{"compound": "MnAl2S2Se2", "space_group": "P1", "method": "PET-OMat-S (machine-learned potential)", "volume [Å³ per atom]": 23.8}
{"compound": "cubic Sr4SeS3", "space_group": "Pm-3m", "method": "DFT-r2SCAN", "formation energy per atom [eV per atom]": -2.43}
{"compound": "orthorhombic AgLaOS", "space_group": "Cmme", "method": "DFT-PBEsol", "θD^el [K]": 248.2}
{"compound": "orthorhombic AlAg3", "space_group": "Pmm2", "system": "cell parameters taken from Ag3In", "method": "optB88-vdW", "remark": "doubtful: it relaxed to a cell whose proportions differ from the given one's by over 8%", "DOS within ~0.2 eV of EF [states/eV per atom]": 0.339, "mean Fermi velocity ⟨vF⟩ [10⁵ m/s]": 8.948}
{"compound": "CdMg3Te4", "space_group": "Pmm2", "method": "evGW0@r²SCAN", "theoretical minimum direct band gap [eV]": 3.316, "measured": "CdMg3Te4 (alloy, F-43m): band gap 2.8 eV (film)"}
{"compound": "rhombohedral In5N2PAs2", "space_group": "R3m", "method": "PET-OMAD-S (machine-learned potential)", "formation energy per atom [eV per atom]": 0.06}
{"compound": "orthorhombic AlGaSb2", "space_group": "Pmm2", "method": "PET-OMat-S (machine-learned potential)", "lowest optical-branch frequency at the BZ center (negative for an imaginary mode) [1/cm]": 45.18}
{"compound": "tetragonal CdAgRbTe2", "space_group": "I-4m2", "method": "mBEEF", "average electron effective mass [m_0]": 0.20}
{"compound": "NiAs-type PtSn", "space_group": "P63/mmc", "system": "-0.75% biaxial strain in the (0001) plane", "method": "DFT-HSE06", "volume [Å³ per atom]": 20.0, "measured": "unstrained PtSn (P63/mmc): volume 19.91 Å³/atom (diffraction)"}
{"compound": "rhombohedral Hg2STe", "space_group": "R3m", "method": "DFT-PBEsol", "lowest optical-branch frequency at the BZ center (negative for an imaginary mode) [1/cm]": 18.77}
{"compound": "V4FeW3", "space_group": "Im-3m", "method": "DFT-PBEsol", "remark": "doubtful", "ΔH_mix relative to VW (Pm-3m) and VFe (Pm-3m) [meV atom⁻¹]": 17.26}
{"compound": "hexagonal CaRbCO3F", "space_group": "P-6m2", "method": "DFT (LDA)", "remark": "doubtful", "hole effective mass mh* harmonically averaged over directions [m_0]": 1.395}
{"compound": "orthorhombic AlAg2", "space_group": "Cmcm", "method": "DFT (LDA)", "volume [Å³ per atom]": 15.6}
{"compound": "cubic Ni2Ti", "space_group": "Fd-3m", "method": "HISS+SOC", "volume [Å³ per atom]": 12.0}
{"compound": "tetragonal AuTa4", "space_group": "I4/m", "system": "under biaxial strain of +2% in the (110) plane", "method": "DFT-HSE06", "DOS within ~0.2 eV of EF [states/eV per atom]": 0.687, "strain-induced change in total energy [meV atom⁻¹]": 10.58, "mean in-plane normal stress in the tension-positive convention [GPa]": 4.614}
{"compound": "RuIrAu2", "space_group": "I-4m2", "method": "DFT-r2SCAN", "formation energy per atom [eV per atom]": 0.44}
{"compound": "beta-As2Te3", "system": "under biaxial strain of +1.6% in the (0001) plane", "method": "r²SCAN+rVV10", "volume [Å³ per atom]": 28.6, "measured": "unstrained As2Te3 (C2/m): volume 28.45 Å³/atom (diffraction)"}
{"compound": "CaAl2Ga2O7", "space_group": "P-1", "method": "WC", "remark": "doubtful: it includes the strain energy of another functional's geometry", "formation energy per atom [eV per atom]": -2.54}
{"compound": "tetragonal GaPdRuTi", "space_group": "I-4m2", "method": "DFT-PBEsol", "ρ0λ averaged over transport directions [10⁻¹⁶ Ω m²]": 15.50, "in-plane ρλ product [10⁻¹⁶ Ω m²]": 136.4, "ρ0 × λ (∥ c) [10⁻¹⁶ Ω m²]": 5.589, "Poisson's ratio (Hill)": 0.321, "longitudinal sound velocity vl (polycrystalline) [km s⁻¹]": 5.785, "shear sound speed (polycrystalline) [km s⁻¹]": 2.968}
{"compound": "Y4Sc", "space_group": "I4/m", "system": "on the lattice of La4Sc", "method": "optPBE-vdW", "DOS within ~0.2 eV of EF [states/eV per atom]": 1.982}
{"compound": "hexagonal InCu5", "space_group": "P-62m", "method": "vdW-DF3-opt1", "DOS within ~0.2 eV of EF [states/eV per atom]": 0.302}
{"compound": "cubic CuPd2Zn", "space_group": "Fm-3m", "system": "under biaxial strain of -1.6% in the (110) plane", "method": "DFT-HSE06", "volume [Å³ per atom]": 13.5}
{"compound": "monoclinic AlGa3P3N", "space_group": "Pm", "method": "DFT-HSE06", "D_calc [g/cm^3]": 4.047, "mean nearest-neighbor separation [Å]": 2.161, "unit-cell edge length a [Å]": 6.037, "cell length b [Å]": 3.648, "unit cell dimension c [Å]": 6.393, "conventional unit-cell parameter β [°]": 90.54}
{"compound": "tetragonal RhTiHf2", "space_group": "P4/mmm", "method": "DFT-r2SCAN", "remark": "doubtful", "mean Fermi velocity ⟨vF⟩ [10⁵ m/s]": 2.747}